| formula | space group | system | experiment | functional | remark | theoretical band gap [eV] |
|---|---|---|---|---|---|---|
| Ga1 O4 Ta1 | #33 | - | Ga1 O4 Ta1 (P2/c): band gap 4.61 eV (powder, diffuse reflectance) | HSE06 hybrid DFT | - | 4.82 |
| Al1 Ga3 In1 P5 | #8 | - | - | HSE06 hybrid DFT | - | 2.24 |
| Bi1 Co1 La4 Sb1 | #38 | - | - | AM05 | - | 0.00 |
| HgTl4S2 | P-1 | (100) surface, 11.6 Å film | - | HISS+SOC | - | 1.68 |
| Ba2 O4 Sc1 (1 0 0) | #139 | 4.1 Å thick film | - | HSE03 | - | 0.00 |
| Nb2 Rh1 | #140 | - | - | SCAN+rVV10 | - | 0.00 |
| TbAgTe2 | P-421m | (100) surface, 6.9 Å film | - | HSE06 hybrid DFT | not the ground state | 1.92 |
| Ag1 Al1 Sr2 (1 0 0) | #11 | 11.9 Å thick film | - | HSE06 hybrid DFT | - | 0.00 |
| Zr8Ga2BC | P422 | - | - | WC | - | 0.00 |
| In3 Pt1 Sn2 Y3 | - | (10-10)-oriented slab, ~13 Å thick, indexed on the ordered crystal's axes, outermost Sn replaced by Pb | - | HSE12s+SOC | - | 0.00 |
| MgRhPdZn | F-43m | (110) surface, 8.6 Å film | - | WC | - | 0.00 |
| Al1 As1 Se1 Zn1 (11-20) | #160 | 4.0 Å thick film | - | r2SCAN meta-GGA | - | 2.90 |